DFT results

We ran r²SCAN+rVV10 on the (001) surface of Cu2CdGeTeSe3 (space group Cm) (remark: may be polar) and found that its surface energy is 0.86 J m⁻².
When tetragonal GaZn₂Ti (space group P4/mmm) is calculated with r2SCAN meta-GGA, the magnetic moment is 0.00 μB per atom.
When the (101̄4) surface of rhombohedral PrSr₈Ba₇O₁₆ (space group R3̄m) is calculated with r2SCAN meta-GGA, the surface energy is 0.47 J m⁻².
When Mg2SnO4 (space group Pbam) (start: r²SCAN) is calculated with GW (G₀W₀@r²SCAN), the calculated electronic band gap is 5.76 eV.
When Cu2ZnSnS4 (space group I-4) is calculated with HSE06 hybrid DFT, the enthalpy of formation is -0.59 eV/atom. Experiment gives it a formation enthalpy of -468 kJ/mol (at 298 K, by reaction calorimetry from simple sulphides).
When Ba6Al2O9 (space group I4/m) is calculated with r2SCAN meta-GGA, the density ρ is 5.65 g cm⁻³ and the E_coh is 5.67 eV/atom.
When orthorhombic AlSbTe (space group Pnma) is calculated with a search for surface states (r²SCAN+rVV10) (remark: may differ on a face or cut of like energy), the calculated energy depth to which empty surface states extend into the bandgap is 0.42 eV, the calculated band gap narrowing due to occupied surface states is 0.23 eV and the calculated portion of the bandgap spanned by surface states is 0.65 eV.
We ran HSE06 hybrid DFT on tetragonal LaNaTe₂O₈ (space group I4̄) and found that its calculated smallest direct gap is 4.46 eV, its density ρ is 5.35 g cm⁻³ and its ΔE vs. competing phases is 40 meV per atom.